Computed values

Q: What does HSE06+D3 give for α-MnSe in Fm-3m?
A: The volume is 19.2 Å³ per atom.
Experiment gives it a volume of 20.66 Å³/atom (diffraction).

Task: estimate the DFT (r2SCAN) result for Na3TeF in Pm-3m, No. 221.
Answer: electronic permittivity 3.70, lowest optical vibration 113 cm⁻¹, highest vibration at Γ, with the longitudinal shift 293 cm⁻¹ and frequency of Na in step with its own copies 168 cm⁻¹

Q: What does r2SCAN, from the optical spectrum give for ThCoB in P4/nmm, No. 129?
A: The plasma energy of the free electrons is 3.57 eV.

Q: What does r2SCAN, static, by perturbation theory give for LiSb3O4I2 in P1?
A: The powder's static d is 15.06 pm/V and the static d for like polarisations in the best direction is 24.71 pm/V.

Q: What does DFT (r2SCAN) give for NaMgBO3 in P2_13, No. 198?
A: The density is 2.61 g/cm³, the energy above competing phases is 9 meV/atom and the cohesive energy is 5.53 eV/atom.

Task: estimate the DFT (r2SCAN) result for Sc2SnTe in P-6m2.
Answer: magnetic moment 0.00 μB per atom

Task: estimate the hybrid DFT (HSE06) result for Na3BiO4 in P2/c, No. 13.
Answer: calculated band gap 2.62 eV
When it is measured, the band gap is 2.61 eV (monoclinic, powder).

Q: What does linear response in PBEsol give for Sr5Ga5Si3H2 in R3m, No. 160?
A: The electron-phonon coupling λ is 0.64.

Q: What does G0W0 with spin-orbit coupling give for PbPdF6 in R-3?
A: The calculated band gap is 4.24 eV.

Task: estimate the DFT (r2SCAN) result for TiNbIn in P6_3/mmc, No. 194.
Answer: calculated band gap 0.00 eV

Task: estimate the r2SCAN+rVV10 with independent particles and HSE06's gap, at 589 nm result for RbAgBr2 in Cmcm, No. 63.
Answer: birefringence at 589 nm, if that lies below the direct gap 0.041 and refractive index at 589 nm, if that lies below the direct gap 1.87

Task: estimate the hybrid DFT (HSE06) result for Sn2NBr in C2/c.
Answer: calculated band gap 0.75 eV